Q: What does hybrid DFT (HSE06) give for Ga<sub>4</sub>AlP<sub>4</sub>Sb (No. 8)?
A: The shortest interatomic distance d<sub>min</sub> is 2.358 Å.

Q: What does BEEF-vdW give for a film, in (10-10) orientation, of Mg<sub>6</sub>MnGa<sub>2</sub> (film thickness ~14 Å, plane indexed on the ordered lattice, In replacing the outermost Ga atoms)?
A: The vacuum work function is 4.03 eV.

Q: What does AM05+U give for a neutral Mn antisite on the Li site in LiMnPO<sub>5</sub> (No. 2) (periodic cell with 32 atoms)?
A: The net spin magnetic moment per cell is 4 μB and the maximum spin magnetic moment on a single atom is 4.606 μB.

Task: estimate the PBEsol+DMFT result for CrHfCN (No. 123).
Answer: largest lasting magnetic moment of any d shell in the paramagnetic regime 2.681 μB and largest equal-time local magnetic moment of any d shell 2.998 μB

Q: What does DFT (PBEsol) give for SnGe<sub>4</sub>S<sub>4</sub>Te (No. 160)?
A: The mean atomic volume is 21.5 Å^3/atom.

Task: estimate the DFT (PBEsol) result for the (100) face of CsCu<sub>5</sub>Se<sub>3</sub> (No. 51) (9.9 Å thick film).
Answer: CBM depth below vacuum 3.80 eV

Q: What does hybrid DFT (HSE06) give for BaMgPt2Al (I-4m2)?
A: The electronic DOS in a window of about ±0.4 eV centered on the Fermi energy is 0.388 states/eV per atom.

Q: What does DFT (PBEsol) give for L12 MnPt<sub>3</sub> (No. 221)?
A: The mean atomic volume is 14.5 Å^3/atom.
In the lab, it shows a volume of 14.83 Å³/atom (diffraction).

Q: What does vdW-DF2 give for substitutional Pb on the Mg site in MgTi<sub>2</sub>Sn (No. 123) (1 of 8 replaced) (remark: doubtful: it includes the strain energy of another functional's geometry)?
A: The substitutional energy is 1.15 eV.

Task: estimate the r2SCAN+D3(BJ)-ATM result for a neutral Cd antisite on the Zn site (site 3 of 5) in Mg<sub>2</sub>CdZn<sub>5</sub>O<sub>8</sub> (No. 156) (64-atom supercell, referenced to the pure elements).
Answer: E<sub>f</sub> 1.13 eV

Task: estimate the DFT (r2SCAN) result for the (10-10) face of Sr<sub>2</sub>LaAg<sub>6</sub> (No. 191) (21.3 Å thick film).
Answer: computed band gap E<sub>g</sub> 0.00 eV

Task: estimate the DFT-LDA result for In substituting for Sn in Sr2SnI6 (R-3m) (1 in 4) (remark: doubtful: the moment doesn't fit the electron count, so bands are partly filled on this k-mesh).
Answer: net spin magnetic moment per cell 0.558 μB and maximum spin magnetic moment on a single atom 0.177 μB

Task: estimate the DFT (r2SCAN) result for a neutral Ti vacancy (12-fold site) in Ti3AlB4 (Pmmm) (32-atom cell).
Answer: average outward movement of the atoms coordinating the defect site -0.013 Å and maximum host-atom displacement 0.052 Å

Q: What does SOGGA give for a neutral vacant Zn site in a sheet of SnZnSeTe (36-atom supercell, referenced to the pure elements) (remark: doubtful: it includes the strain energy of another functional's geometry)?
A: The E<sub>f</sub> is 1.45 eV.

Task: estimate the DFT (r2SCAN) result for Ba<sub>3</sub>ZnO<sub>4</sub> (No. 167).
Answer: unit-cell parameter a 7.905 Å and cell length c 16.53 Å

Task: estimate the GAM result for Hf3Ni4Ge2Si2 (Immm).
Answer: electronic DOS in a window of about ±0.4 eV centered on the Fermi energy 0.410 states/eV per atom

Q: What does DFT-LDA give for the neutral Li interstitial in TlFeF<sub>6</sub> (No. 148) (periodic cell with 32 atoms)?
A: The computed largest spacing between adjacent energy levels near the Fermi level is 0.591 eV and the computed ε(lowest unoccupied) − ε(highest occupied) is 0.000 eV.

Q: What does r2SCAN+rVV10 give for a neutral vacant Cu site in Tl<sub>2</sub>Cu<sub>2</sub>HfSe<sub>4</sub> (No. 12) (27-atom supercell, referenced to the pure elements) (remark: doubtful: it includes the strain energy of another functional's geometry)?
A: The E<sub>f</sub> is 0.54 eV.

Q: What does DFT (PBEsol) give for the (100) surface of theta-Al2O3 (C2/m) (5.7 Å film)?
A: The specific surface energy is 0.71 J/m^2.
Measurements on Al2O3 (phase not stated) find a mean surface energy of 0.905 J/m² (face).

Q: What does DFT (r2SCAN) give for substitutional Li on the Ir site in A15 Nb<sub>3</sub>Ir (1 of 8 replaced)?
A: The substitutional energy is 3.63 eV.

Q: What does DFT-LDA give for the (11-20) face of U<sub>2</sub>PN<sub>2</sub> (No. 164) (3.7 Å thick film)?
A: The vacuum work function is 3.20 eV.

Task: estimate the DFT (PBEsol) result for Cd5S4Se (I-4).
Answer: enthalpy of formation -0.63 eV atom⁻¹

Task: estimate the SevenNet-l3i5 (machine-learned potential) result for a neutral Zn vacancy in YZr2Zn (P4mm) (32-atom cell, from the pure elements).
Answer: E<sub>f</sub> 1.09 eV

Q: What does hybrid DFT (HSE06) give for substitutional Al on the Sn site (site 2 of 2) in SnTaO<sub>3</sub> (No. 5) (1 of 6 replaced) (remark: doubtful)?
A: The computed largest spacing between adjacent energy levels near the Fermi level is 0.872 eV, the net spin magnetic moment per cell is 0.000 μB and the maximum spin magnetic moment on a single atom is 0.000 μB.